First-principles data

| compound | space group | observed | method | result |
|---|---|---|---|---|
| SrTcO3 | Cmc21 | - | HSE06 | calculated least direct gap 2.91 eV |
| NaLiTi2H2F12 | P1 | - | r²SCAN0 | calculated least direct gap 7.97 eV; density 2.54 g/cm³; energy above competing phases 45 meV/atom |
| hexagonal BaM (BaFe12O19) | P63mc | - | HSE06 | calculated least direct gap 2.97 eV |
| rhombohedral Mg3InN3 | R3m | - | HSE06 | calculated least direct gap 1.81 eV |
| Rb3AgO | P63/mmc | - | HSE06 | calculated least direct gap 1.91 eV |
| orthorhombic BaSrZrO4 | Pmmn | - | r2SCAN | calculated least direct gap 4.06 eV |
| triclinic Al6O8(O2) | P-1 | - | r2SCAN | calculated least direct gap 4.13 eV |
| monoclinic AlVO2(BO3) | P21/c | - | r²SCAN+U | calculated least direct gap 2.16 eV |
| triclinic InSnBSe5 | P-1 | - | r²SCAN+rVV10 | calculated least direct gap 0.53 eV |
| monoclinic Cu3SF | P21 | - | r²SCAN+rVV10 | calculated least direct gap 0.47 eV |
| tetragonal Ba2VO4 | I4/mmm | - | r2SCAN | calculated least direct gap 0.73 eV; calculated band gap with spin-orbit coupling 0.64 eV |
| monoclinic Te2S | P21 | - | r²SCAN+rVV10 | calculated least direct gap 0.39 eV |
| orthorhombic BaSb2Te4 | Pnma | - | HSEsol | calculated least direct gap 0.72 eV; calculated band gap with spin-orbit coupling 0.39 eV; density 6.19 g/cm³; energy above competing phases 10 meV/atom |
| orthorhombic Sr3SnOSe4 | Pmc21 | - | r2SCAN | calculated least direct gap 2.01 eV |
| tetragonal Mn6GeO8 | I-4 | - | r²SCAN+U | calculated least direct gap 0.95 eV |
| orthorhombic Ba2Sr2BiSbTe | I212121 | - | HSE06 | calculated least direct gap 1.55 eV |
| monoclinic CaAlC2 | P21/m | - | r²SCAN+rVV10 | calculated least direct gap 0.28 eV |
| orthorhombic TaBF8 | P212121 | - | r2SCAN | calculated least direct gap 6.24 eV |
| triclinic Al2Ge2O7 | P1 | - | PBEsol | calculated least direct gap 3.60 eV |
| La2In3N5 | Cmc21 | - | r2SCAN | calculated least direct gap 1.43 eV |
| tetragonal Gd2Ni2O5 | P4/mmm | - | r²SCAN+U | calculated least direct gap 1.71 eV |
| orthorhombic CdGa2O2 | Cmc21 | - | r2SCAN | calculated least direct gap 0.83 eV |
| NaCrSe2 | R-3m | - | r2SCAN | calculated least direct gap 1.48 eV |
| cubic Cu3Ga3Al2P2Se6 | I-43m | - | HSE06 | calculated least direct gap 2.04 eV |
| Co4MnO8 | P21/c | - | HSE06 | calculated least direct gap 2.38 eV; density 6.29 g/cm³; energy above competing phases 101 meV/atom |
| rhombohedral ordered Mg0.25Zn0.75S | R3c | Mg0.25Zn0.75S (alloy, P63mc): band gap = 3.95 eV (film, 300 K, optical transmission) | HSE06 | calculated least direct gap 2.73 eV |
| monoclinic PbBi2MgO8 | P2 | - | HSE06 | calculated least direct gap 1.11 eV |
| hexagonal Ca3ZrO5 | P63/mmc | - | r2SCAN | calculated least direct gap 2.96 eV |
| tetragonal Ba4As2Te | I-42d | - | HSE06 | calculated least direct gap 1.76 eV |
| triclinic Bi3NiO6 | P-1 | - | r²SCAN+U+rVV10 | calculated least direct gap 1.55 eV |
| rhombohedral CaPtH6 | R-3m | - | r2SCAN | calculated least direct gap 3.81 eV |
| monoclinic TiW2O7 | P21 | - | r²SCAN+U+rVV10 | calculated least direct gap 0.65 eV |